First-principles data

Li4FeW2SbO12 in P1 / r²SCAN+U / largest local moment 3.94 μB / E(lowest non-FM order) − E(FM) -17 meV per magnetic atom
inverse spinel NiFe2O4 in Imma / r²SCAN+U+rVV10 / largest local moment 3.95 μB / magnetic polarization J 0.32 T / E(lowest non-FM order) − E(FM) -212 meV per magnetic atom; vs experimental value: NiFe2O4 (inverse spinel, Fd-3m): ordered moment 4.73 μB (for Fe, octahedral B site, neutron diffraction); NiFe2O4 (spinel, Fd-3m): saturation magnetisation 0.339 T (298 K)
barium nickel oxide (Ba3NiO4) in R-3c, rhombohedral / HSEsol / largest local moment 1.45 μB / magnetic polarization J 0.00 T / E(lowest non-FM order) − E(FM) -3 meV per magnetic atom
calcium vanadium oxide (CaV3O8) in P21/m, monoclinic / r²SCAN+U / largest local moment 0.64 μB / magnetic polarization J 0.00 T / E(lowest non-FM order) − E(FM) -20 meV per magnetic atom
CaLaMnFeO6 in Pc / r²SCAN+U / largest local moment 3.92 μB / magnetic polarization J 0.82 T / E(lowest non-FM order) − E(FM) 18 meV per magnetic atom
palladium platinum tin fluoride (Pd8Pt7SnF48) in R-3, rhombohedral / r²SCAN0 (remark: the magnetic order is undecided) / largest local moment 1.52 μB / magnetic polarization J 0.22 T / E(lowest non-FM order) − E(FM) 2 meV per magnetic atom
La5 O7 S6 V3 in Pmmn, orthorhombic / DFT-r2SCAN (remark: the magnetic order is undecided) / largest local moment 1.10 μB / magnetic polarization J 0.13 T / Fermi-level spin polarization magnitude 100 % / E(lowest non-FM order) − E(FM) 0.0 meV per magnetic atom
Ca-Ce-Pt compound Ca3CePt4 in I4/mmm, tetragonal / DFT-r2SCAN (remark: the magnetic order is undecided) / largest local moment 0.82 μB / magnetic polarization J 0.06 T / Fermi-level spin polarization magnitude 41 %
CaFe3Ti4O12 in Im-3 / r²SCAN+U (remark: the magnetic order is undecided) / largest local moment 3.42 μB / magnetic polarization J 0.67 T / E(lowest non-FM order) − E(FM) 0.0 meV per magnetic atom; vs experimental value: ordered moment 3.78 μB (for Fe, 1.5 K, neutron powder diffraction)
MgFeTi4O10 in Amm2 / r²SCAN+U / largest local moment 3.40 μB / magnetic polarization J 0.00 T / E(lowest non-FM order) − E(FM) -12 meV per magnetic atom
B35 FeGe / DFT-r2SCAN (remark: the magnetic order is undecided) / largest local moment 2.33 μB / magnetic polarization J 0.00 T / Fermi-level spin polarization magnitude 0.00 % / E(lowest non-FM order) − E(FM) -1.9 meV per magnetic atom; vs experimental value: ordered moment 1.67 μB (hexagonal, for Fe, 4.2 K); FeGe (B20, P213): saturation moment per atom 0.5 μB (bulk, field-saturated helimagnet)
magnesium vanadium oxide (Mg2V4O9) in C2/c, monoclinic / r²SCAN+U / largest local moment 1.45 μB / magnetic polarization J 0.00 T / E(lowest non-FM order) − E(FM) -2.2 meV per magnetic atom
lanthanum magnesium ruthenium oxide (La2MgRuO6) in R-3, rhombohedral / DFT-r2SCAN / largest local moment 1.15 μB / magnetic polarization J 0.19 T / E(lowest non-FM order) − E(FM) 6 meV per magnetic atom
zinc ruthenium oxide (ZnRu4O10) in P42/mnm, tetragonal / DFT-r2SCAN / largest local moment 1.09 μB / magnetic polarization J 0.00 T / Fermi-level spin polarization magnitude 0.00 % / E(lowest non-FM order) − E(FM) -81 meV per magnetic atom
iron platinum antimonide (FePt3Sb8) in P2/m, monoclinic / DFT-r2SCAN / largest local moment 1.66 μB / magnetic polarization J 0.00 T / Fermi-level spin polarization magnitude 0.00 % / E(lowest non-FM order) − E(FM) -9 meV per magnetic atom
sodium gadolinium chloride (NaGdCl4) in P-1, triclinic / DFT-r2SCAN (remark: the magnetic order is undecided) / largest local moment 6.94 μB / magnetic polarization J 0.53 T / E(lowest non-FM order) − E(FM) 0.0 meV per magnetic atom